Computed values

| Compound | Space group | Case | Theory | Formation energy [eV/atom] | expt. |
|---|---|---|---|---|---|
| Na₄ICl₃ | Pm3̄m, No. 221 | - | PET-OMAD-S (machine-learned potential) | -1.7 | - |
| In₄P₃Sb | I4̄2m, No. 121 | - | PBEsol | -0.1 | - |
| CuCaSe₂ | P4/mmm, No. 123 | - | LDA | -0.9 | - |
| NbTaC₂ | P3̄m1, No. 164 | - | SevenNet-0 (machine-learned potential) | -0.3 | - |
| L12 Rh₃Hf | - | - | MACE-MPA-0 (machine-learned potential) | -0.8 | - |
| A15 Mo₃Ge | - | - | PET-OMAD-S (machine-learned potential) | -0.2 | formation enthalpy -21 kJ/mol, or -0.0544 eV/atom |
| B2 YRh | - | - | PBEsol | -0.8 | formation enthalpy -152.2 kJ/mol (powder, direct synthesis calorimetry at 1473 K) |
| half-Heusler PtHfGe | F4̄3m, No. 216 | - | LDA | -1.0 | - |
| Hf₂CN | R3̄m, No. 166 | - | MACE-MPA-0 (machine-learned potential) | -1.5 | - |
| SnCaN₂ | R3̄m, No. 166 | - | PBEsol | 0.0 | - |
| CuRu | P6̄m2, No. 187 | - | r2SCAN | 0.3 | - |
| Au₂Sc | I4/mmm, No. 139 | - | PET-OMAD-S (machine-learned potential) | -0.9 | formation enthalpy -250.2 kJ/mol (high-temperature direct synthesis calorimetry) |
| LiTi₂ | P6₃/mmc, No. 194 | - | PET-OMat-S (machine-learned potential) | 0.4 | - |
| GaScN₂ | R3m, No. 160 | - | PBEsol | -1.1 | - |
| fluorite-type In₂Au | - | - | WC | -0.3 | formation enthalpy -18 kcal/mol (298.15 K) |
| half-Heusler NiHfSi | - | - | vdW-DF-cx | -0.8 | - |
| Sn₂AuAg | P3̄m1, No. 164 | - | PBE | -0.1 | - |
| TaSiGe₂ | R3̄m, No. 166 | - | PBEsol | 0.2 | - |
| Zr2N2S | P-3m1 | - | r2SCAN+rVV10 | -2.1 | - |
| InTiN₂ | P4/nmm, No. 129 | superlattice with 2/2 periodicity | r2SCAN | -0.8 | - |
| Ca3NSb | Pm-3m | - | PET-OMAD-S (machine-learned potential) | -1.2 | - |
| NbTi₂B₆ | R3̄m, No. 166 | - | PBE | -1.0 | - |
| Sn₃Mg₈Si | Pm3̄m, No. 221 | - | PBE | -0.2 | - |
| PbSr₃Se₄ | Pm3̄m, No. 221 | - | PET-OMAD-S (machine-learned potential) | -1.7 | - |